{"formula": "KBa2SbO", "sg": "P4/mmm", "xc": "BLYP+D3", "electron band mass [m_0]": 0.14}
{"formula": "AgAlSiSe4", "sg": "I-4, #82", "case": "-2% [001] uniaxial strain", "xc": "MS-B86bl", "strain-induced change in total energy [meV per atom]": 0.860, "uniaxial stress (+ tensile, − compressive) [GPa]": -0.501}
{"formula": "Ga2Al3P2N3", "sg": "R3m, #160", "xc": "DFT-PBEsol", "C33 [GPa]": 285.1, "C44 [GPa]": 55.54, "ν_VRH": 0.290, "theoretical Vickers hardness (H_v, empirical model) [GPa]": 9.064, "polycrystalline longitudinal sound velocity [km/s]": 7.336, "transverse wave speed c_T in a polycrystalline solid [km/s]": 3.988}
{"formula": "Sr2PtCuAs2", "sg": "P-6m2", "xc": "BLYP", "heat of formation [eV/atom]": -0.99}
{"formula": "intermetallic Gd3Pd5RhIn3", "sg": "Imm2, #44", "xc": "DFT-PBEsol", "heat of formation [eV/atom]": -0.76}
{"formula": "HgZn3Se4 (mercury zinc selenide)", "sg": "P-43m, #215", "xc": "DFT (r2SCAN)", "lowest zone-center optical phonon frequency (negative if imaginary) [1/cm]": 37.77}
{"formula": "HfZrSnS6 (hafnium zirconium tin sulfide)", "sg": "Cm, #8", "case": "+2% (001) biaxial strain, out-of-plane dimension fixed", "xc": "HSE06+D3(BJ)", "computed minimum direct band gap [eV]": 1.790, "strain-induced change in total energy [meV per atom]": 9.197, "average in-plane stress (tensile positive) [GPa]": 3.266}
{"formula": "BaCa8As6 (barium calcium arsenide)", "sg": "R-3, #148", "xc": "DFT (LDA)", "computed E_gap [eV]": 1.25}
{"formula": "titanium monosilicide", "sg": "Cmcm, #63", "xc": "r²SCAN+D3(BJ)+SOC", "volume per atom [Å³/atom]": 14.5}
{"formula": "intermetallic Rh2CdLi3", "sg": "Cmmm, #65", "xc": "DFT-PBEsol", "volume per atom [Å³/atom]": 14.2}
{"formula": "intermetallic MoPt3", "sg": "Pm-3m, #221", "case": "with the lattice vectors of CrPt3", "xc": "TM", "N(E) within ~0.2 eV of E_F [states/eV per atom]": 0.976, "Fermi-surface average of v_F [10⁵ m/s]": 3.420, "spin polarization ratio near the Fermi energy [%]": 20.76, "largest local spin magnetic moment μ_spin [Bohr magnetons]": 1.298}
{"formula": "intermetallic Ta2Fe2MoNi", "sg": "C2/m, #12", "xc": "DFT (r2SCAN)", "mass density [g/cc]": 12.53, "average nearest-neighbour interatomic distance [Å]": 2.568, "lattice parameter a [Å]": 8.368, "lattice parameter b [Å]": 4.845, "lattice parameter c [Å]": 4.981, "lattice angle β of the conventional cell [degrees]": 124.5}
{"formula": "Hf2GeS4Se2", "sg": "Cm, #8", "case": "with the lattice vectors of Hf2ZrS4Se2", "xc": "DFT (LDA)", "computed minimum direct band gap [eV]": 0.445}
{"formula": "LaY2C3O9F3", "sg": "Amm2", "xc": "HSE06+BSE", "remark": "doubtful", "electron–hole binding energy of the lowest direct excitonic state [eV]": 1.902, "energy of the lowest optically active exciton [eV]": 5.426, "BSE refractive index at 589 nm": 1.830}
{"formula": "V4GaSnC2 (vanadium gallium tin carbide)", "sg": "P-6m2, #187", "xc": "PET-OMat-S (machine-learned potential)", "remark": "without LO-TO splitting", "highest phonon wavenumber at q = 0 (without LO–TO splitting) [1/cm]": 660}
{"formula": "2H-SnS2", "sg": "P-3m1", "lab value": "smallest direct gap 2.88 eV (optical measurement)", "xc": "rev-vdW-DF2", "computed minimum direct band gap [eV]": 1.502}